DFT results

When Hf<sub>5</sub>N<sub>6</sub>Zr (P2/m) ([010], [001] shear strain component = +2.25%) is calculated with PBEsol, the density of states within about 0.4 eV of the Fermi energy is 0.290 states/eV per atom, the E<sub>strain</sub> is 3.806 meV per atom and the τ<sub>shear</sub> is 4.794 GPa. We ran PBEsol on YAlSi2O7 (C2) and found that its bulk elastic modulus is 158 GPa. We ran PW91 on HfPt5 (F-43m) (at 10 GPa) and found that its density of states within about 0.2 eV of the Fermi energy is 0.517 states/eV per atom. When SnTi<sub>2</sub> (P6<sub>3</sub>/mmc) (at a pressure of 10 GPa) is calculated with PBE, the atomic volume is 17 Å³ per atom. Measurements on SnTi2 (P63/mmc) at ambient pressure find a volume of 17.81 Å³/atom (diffraction). When O<sub>4</sub>TiW (Cmmm) (under biaxial strain of +1% in the (010) plane) is calculated with r2SCAN (remark: doubtful: it includes the strain energy of another functional's geometry), the E<sub>strain</sub> is 10.10 meV per atom. When O<sub>6</sub>SbSr<sub>2</sub>Ta (I4/m) is calculated with PBE (remark: without LO-TO splitting), the maximum zone-center phonon frequency (no LO-TO splitting) is 737 cm^-1. When AlAs<sub>3</sub>Ga<sub>2</sub> (Imm2) (+0.8% uniaxial deformation along [010]) is calculated with GFN1-xTB (tight binding), the E<sub>strain</sub> is 0.362 meV per atom and the uniaxial stress (+ tensile, − compressive) is 0.611 GPa. When BaHfN<sub>2</sub> (R3m) (+2.4% biaxial strain in (0001), no Poisson relaxation) is calculated with PBEsol, the ε<sub>s</sub> is 13.